First-principles data

compound	space group	system	expt.	functional	result
GeSn$_2$C$_3$	P3m1, No. 156	-	-	GGA-PBE	electronic density of states near the Fermi level (within about 0.2 eV) 0.203 states/eV per atom
CuCd$_2$MgO$_4$	Amm2, No. 38	-	-	GGA-PBE	ρ 5.612 g/cc; mean nearest-neighbour (NN) spacing 2.042 angstrom; cell length a 3.620 angstrom; average nearest-neighbor distance at the 4-coordinate Cu site 1.992 angstrom
Mo3InSe3	P63/m	-3% uniaxial strain along [11-20]	-	PET-OMat-S (machine-learned potential)	V/N 23 Å3/atom
cubic RuSrO$_3$	-	-	RuSrO3 (Pnma): ordered moment = 1.4 μB (for Ru, neutron powder diffraction)	r²SCAN	electronic density of states near the Fermi level (within about 0.2 eV) 0.232 states/eV per atom; spin polarisation of the electronic states near the Fermi level -65.55 %; largest local spin magnetic moment μ$_{spin}$ 1.165 μB
YGaAl2N4	Cm	on the lattice of InGaAl2N4	-	GGA-PBEsol	lowest zone-center optical phonon frequency (negative if imaginary) 110.0 cm^-1; average high-frequency dielectric constant 5.818; directionally averaged long-wavelength refractive index 2.412
RuMnV$_2$	P4/mmm, No. 123	-	-	SevenNet-l3i5 (machine-learned potential)	E$_{form}$ -0.3 eV per atom
CdK$_4$P$_2$	R-3m, No. 166	+2% uniaxial strain parallel to [0001]	-	revPBE+D3(BJ)	V/N 35 Å3/atom
ordered W$_{0.5}$Mo$_{0.5}$	Cmme, No. 67	under biaxial strain of +2% in the (010) plane, other dimensions fixed	-	EAM (force field)	lowest zone-center optical phonon frequency (negative if imaginary) 93.70 cm^-1